DFT results

AuNiCr2 (space group P4/mmm, No. 123), +1.2% uniaxial strain along [110]
functional: DFT (PBEsol)
density of states within about 0.4 eV of the Fermi level: 1.069 states/eV per atom
largest spin moment on one atom: 2.125 μB
energy relative to the unstrained cell: 1.569 meV/atom
uniaxial stress, positive in tension: 3.360 GPa

Ni7Co2Fe3 (space group C2, No. 5), -2% biaxial strain in the (001) plane
functional: HSE06 hybrid DFT
density of states within about 0.4 eV of the Fermi level: 0.202 states/eV per atom
spin polarisation near the Fermi level: 3.08 %
largest spin moment on one atom: 3.340 μB

ordered PtS0.2Se0.8Te (space group P3m1, No. 156), +0.5% biaxial strain in the (0001) plane
functional: DFT-LDA
density of states within about 0.4 eV of the Fermi level: 0.372 states/eV per atom

CoPtFeMn (space group Imm2, No. 44), -1.2% uniaxial strain along [100]
functional: BEEF-vdW
density of states within about 0.4 eV of the Fermi level: 1.259 states/eV per atom
largest spin moment on one atom: 2.711 μB

NbWB2 (space group P-1)
functional: r2SCAN meta-GGA
density of states within about 0.4 eV of the Fermi level: 0.340 states/eV per atom
energy relative to the Amm2 order: 3.480 meV/atom

ZrCrP (space group Pnma)
functional: HSE06 hybrid DFT
density of states within about 0.4 eV of the Fermi level: 0.253 states/eV per atom
largest spin moment on one atom: 3.266 μB

Pt6GeSi2 (space group Cmmm)
functional: DFT (PBEsol)
density of states within about 0.4 eV of the Fermi level: 0.268 states/eV per atom
energy relative to the Fmmm order: -3.549 meV/atom

NiLuO3 (space group Pnma, No. 62)
functional: DFT (PBEsol)
density of states within about 0.4 eV of the Fermi level: 0.309 states/eV per atom
spin polarisation near the Fermi level: 2.57 %
largest spin moment on one atom: 0.629 μB
lab value: ordered moment = 1.4 μB (for Ni, the larger of two Ni sites' moments, at 2 K, by neutron diffraction, on a powder)

RuTiZrPb3O9 (space group Amm2, No. 38), +2.4% biaxial strain in the (100) plane
functional: r2SCAN meta-GGA
density of states within about 0.4 eV of the Fermi level: 0.122 states/eV per atom
spin polarisation near the Fermi level: -88.55 %
largest spin moment on one atom: 1.215 μB
energy relative to the unstrained cell: 9.883 meV/atom
mean in-plane stress, positive in tension: 4.559 GPa

Si8Ge3C3Sn2 (space group Pm, No. 6), at 3 GPa
functional: SCAN+rVV10
density of states within about 0.4 eV of the Fermi level: 0.103 states/eV per atom

TaTi2Mo13 (space group P4/mmm)
functional: DFT (PBEsol)
remark: doubtful
density of states within about 0.4 eV of the Fermi level: 0.589 states/eV per atom

Ni2Pt3Fe (space group P-1, No. 2), C2/m order
functional: r2SCAN meta-GGA
density of states within about 0.4 eV of the Fermi level: 0.823 states/eV per atom
spin polarisation near the Fermi level: -57.10 %
largest spin moment on one atom: 3.322 μB